DFT results

| Crystal | Symmetry | Case | Functional | Remark | Result | expt. |
|---|---|---|---|---|---|---|
| BaSrScAlPo5 | Cmc21 | - | r2SCAN+rVV10 | - | ΔEf -1.21 eV/atom | - |
| PtGaSi | F-43m | - | r2SCAN | - | ΔEf -0.54 eV/atom | - |
| GeO2 (ATS topology) at T = 300 K and p = 6 bar | - | - | PBE-D3(BJ) | - | framework energy above the quartz analogue 13.8 kJ/mol per T | - |
| PbHfO4 | Cmmm | - | r2SCAN | - | average volume per atom 13.3 Å³ per atom | - |
| KCuTe | P63/mmc | - | the study of doping limits (r2SCAN+rVV10, against HSE06's band edges) | - | EF − EV at the p-type doping limit -1.38 eV; n-type pinning energy below the CBM 1.29 eV | - |
| OV⁰ in 3C-SiC with side Ge at (−1, −1, 0)% strain, 6.4% ¹³C and 0.5% ²⁹Si | - | - | PBE (216 sites) and PyCCE | - | nuclear spin memories per defect 0.847; spin dephasing time T2* 0.663 µs | - |
| NaLiScO2F | P3m1 | - | r2SCAN | - | crystallographic density Dx 3.27 g/cm^3; cohesive energy 5.32 eV/atom | - |
| MoAlB | Cmcm | - | PBE | - | average volume per atom 12.3 Å³ per atom | volume 11.61 Å³/atom (diffraction) |
| YCuGe | P63/mmc | (10-12) surface plane | PET-MAD | - | machine learning force field (MLFF) energy of nondissociative CH4 adsorption at MLFF-relaxed geometries -0.43 eV; CH4 dissociation final-state energy EFS (adjacent fragments, ML potential energies and geometries) -0.57 eV | - |
| ZrPdGe | Pnma | (101) surface plane | r2SCAN+rVV10 | - | work function 3.85 eV | - |
| GaP incorporating 25% GaAs and 10^19.3 beryllium atoms per cm³, grown at 1000 °C with anion share 0.5 under a hydrogen pressure of 10^−1 bar and subsequently heat-treated at 475 °C | - | - | HSE (33% exact exchange) defect energies in mass action | in holes, at the solubility limit | common logarithm of the doping limit per cubic centimetre 19.59 | - |
| Ca2PrMg4Ge4 | Immm | (001) surface plane | r2SCAN | - | specific surface energy 0.81 J/m2 | - |
| Pd2Ag4Au3 | Cm | - | r2SCAN+rVV10 | - | net magnetic moment μ 0.00 μB per atom | - |
| TiRh3 | Pm-3m | (100) surface | r2SCAN | - | specific surface energy 2.59 J/m2 | - |
| Zr3AlC2 MAX phase | - | He_i | PBEsol | - | He–host binding energy for a single guest atom -1.06 eV; volume change on inserting one He atom 2.8 Å³; net cell magnetic moment change ΔM for one added He atom 0.00 μB | - |
| Ir7Al | P4/mmm | - | r2SCAN | - | ΔEf -0.19 eV/atom | - |
| Ac2CuSiH3 | R3m | - | r2SCAN | - | ΔEf -0.64 eV/atom | - |
| Y2NiIn | Cmcm | species: H2 | r2SCAN | - | exothermicity of the H2 uptake reaction 2.26 eV per molecule; first-step gravimetric H2 capacity 0.29 % | - |
| Li2Pt | P6/mmm | - | r2SCAN | - | net magnetic moment μ 0.00 μB per atom | - |
| Rb2NaPdF5 | I4mm | - | r2SCAN | - | ΔEf -2.42 eV/atom | - |
| LiCuTe | P63mc | - | r2SCAN+rVV10 | - | ΔEf -0.59 eV/atom | - |
| HfTi2 | P6/mmm | (10-11) surface plane | r2SCAN | - | specific surface energy 2.00 J/m2 | - |
| BaScSi | P4/nmm | - | r2SCAN+rVV10 | - | average volume per atom 28.9 Å³ per atom | - |
| ThTa8Ru | P4/nmm | no spin | r2SCAN | - | calculated band gap Eg 0.00 eV | - |